Simulation summary

Compound & Symmetry & Functional & Result & experiment \\
\hline
CsBa2LaS4 & Cmmm & r2SCAN+rVV10 & total magnetic moment per atom 0.00 Bohr magnetons per atom & - \\
Ca3Co2O6 & C2/c & r2SCAN+U & volumetric mass density 4.52 g/cm³; ΔE vs. competing phases 30 meV per atom & - \\
CsAgHfTe3 & P21/m & r2SCAN+rVV10 & heat of formation -0.93 eV per atom & - \\
BaMgSi & Pnma & r2SCAN+rVV10 & heat of formation -0.44 eV per atom & - \\
Na2SiO3 & Cmc21 & HSE06 & calculated direct band gap 6.12 eV & - \\
Sr2CuAlO4 & P4/mmm & a learned potential, harmonic, on a structure that the potential relaxed and DFT didn't & frequency of the softest zone-centre optic mode with a machine-learning interatomic potential (negative when imaginary) 126 1/cm; highest Γ-point phonon frequency without LO-TO splitting (machine-learning potential) 699 1/cm; lowest vibrational wavenumber among modes that double the unit cell (machine-learned force field, negative when imaginary) -74 1/cm; wavenumber of the largest imaginary mode from a machine-learned force field (written as negative, 0 if absent) -74 1/cm; phonon ω_max (MLIP) 801 1/cm & - \\
Ba2LaPaO6 & Fm-3m & r²SCAN & volumetric mass density 6.64 g/cm³; ΔE vs. competing phases 85 meV per atom; cohesive energy (E_coh) 6.63 eV per atom & - \\
Ti5CuSb2 & I4/mcm & PBE & average volume per atom 17.6 Å^3/atom & - \\
NaBrO3 & P213 & r²SCAN & calculated direct band gap 5.19 eV & - \\
SrAgSF & P4/nmm & HSEsol & average volume per atom 18.2 Å^3/atom & - \\
Be6AsP3 & C2 & r²SCAN & heat of formation -0.29 eV per atom & - \\
CaMnF4 & I41/amd & r²SCAN & largest atomic magnetic moment 4.40 μ_B; net magnetization 0.00 T; ferromagnetic stabilization energy relative to the lowest competing magnetic order -9 meV per magnetic atom & - \\
Lu4ZrTl3 & I4/mcm & r²SCAN & volumetric mass density 11.50 g/cm³; ΔE vs. competing phases 2 meV per atom; cohesive energy (E_coh) 3.99 eV per atom; N(EF) 0.67 per eV per atom & - \\
LiRhPdAs & P4/nmm & the learned potential PET-MAD, at its own relaxed structure and not DFT's & MLIP-relaxed volume 13.55 Å^3/atom; formation energy ΔEf with structures relaxed and evaluated by a machine-learned interatomic potential -0.565 eV per atom; formation energy with respect to competing phases, with relaxations and energies from the same ML interatomic potential 31 meV per atom & - \\
Mo3B2 & P4/mbm & r²SCAN & G-modulus 183.3 GPa; Young's modulus E 461 GPa & - \\
Ca2Fe2O5 & Cmce & r2SCAN+U & volumetric mass density 4.18 g/cm³ & Ca2Fe2O5 (Pnma): density = 4.01 g/cm³ \\
UMnPO & P4/nmm & r2SCAN+rVV10 & largest atomic magnetic moment 3.21 μ_B; net magnetization 0.00 T; magnitude of the spin polarization at the Fermi level 0.0 %; ferromagnetic stabilization energy relative to the lowest competing magnetic order -156 meV per magnetic atom & - \\
Cd(CN)2 & C2/m & r²SCAN & heat of formation 0.46 eV per atom & Cd(CN)2 (Pn-3m): formation enthalpy = 39 kcal/mol (298 K) \\
LiMgAuSn & F-43m & r²SCAN & average volume per atom 18.6 Å^3/atom & volume = 16.89 Å³/atom (diffraction) \\
K2Fe(CO3)2 & C2/m & r2SCAN+U & volumetric mass density 3.14 g/cm³; ΔE vs. competing phases -7 meV per atom & - \\
ScPdAs & F-43m & r²SCAN & heat of formation -1.14 eV per atom & - \\
Cs2Zn3N2S & P21 & r²SCAN & volumetric mass density 4.34 g/cm³; ΔE vs. competing phases 99 meV per atom; cohesive energy (E_coh) 2.67 eV per atom & - \\
ThSe2 & Fm-3m & r2SCAN+rVV10 & bulk modulus K 82 GPa & - \\
Mn3BiSb2 & Cmcm & r²SCAN & average volume per atom 22.5 Å^3/atom & - \\
TlLu3Sc4O12 & Pm & HSE06 & calculated bandgap energy 3.90 eV & - \\
ThTeI2 & Pnma & r2SCAN+D4 & heat of formation -1.30 eV per atom & - \\
YNp2CN2 & P4/nmm & r²SCAN & volumetric mass density 10.89 g/cm³; cohesive energy (E_coh) 6.24 eV per atom & - \\
BaSr5O6 & P4/mmm & r²SCAN & volumetric mass density 5.18 g/cm³; ΔE vs. competing phases 23 meV per atom; cohesive energy (E_coh) 5.25 eV per atom & - \\
Mn2PbSb & P-6m2 & r²SCAN & largest atomic magnetic moment 3.89 μ_B; net magnetization 0.00 T; magnitude of the spin polarization at the Fermi level 0.0 %; ferromagnetic stabilization energy relative to the lowest competing magnetic order -42 meV per magnetic atom & - \\
CsCrF3 & C2/c & r2SCAN+U & volumetric mass density 4.10 g/cm³; ΔE vs. competing phases 89 meV per atom & - \\
Na3Lu5Au2O10 & R-3m & r²SCAN & volumetric mass density 8.86 g/cm³; ΔE vs. competing phases 39 meV per atom; cohesive energy (E_coh) 5.80 eV per atom & - \\
BaCeN2 & P63/mmc & r²SCAN & total magnetic moment per atom 0.00 Bohr magnetons per atom & - \\